Calculated properties

Crystal	Space group	Case	Functional	Result	observed
BiSbTe3	-	atomically thin sheet	hybrid DFT (HSE06)	calculated band gap 1.1 eV	-
ordered AlW0.5Mo1.5	P2/m	-	EAM (force field)	elastic Debye temperature 356.8 K	-
NaLiCO3	C2/m	-	DFT-PBE	volume 11 Å³ per atom	NaLiCO3 (P1): volume = 10.78 Å³/atom (295 K, diffraction)
Sc4AlInN6 (010)	Cmmm	13.4 Å thin film	DFT-PBEsol	electron affinity 3.5 eV	-
ScNbC2	R-3m	neutral Sc on the Nb site (ScNb), 28 atoms per supercell, pure elements as reference	DFT (r2SCAN)	formation energy 1.3 eV	-
rocksalt ZnO	-	neutral O vacancy (VO), 54-atom simulation cell, O-rich chemical potentials	DFT-PBEsol	formation energy 4.1 eV	-
Ni6CuAgAl8	Cmmm	-	DFT (LDA)	calculated band gap 0.0 eV	-
Ag	Fm-3m	-	SCAN	density of states within about 0.4 eV of the Fermi level 0.269 states/eV per atom	-